RbY3F10 (P63mc): calculated and measured properties

Volume
- calculated, r²SCAN: 13.9 Å³/atom
- expt.: 13.91 Å³/atom (293 K, diffraction)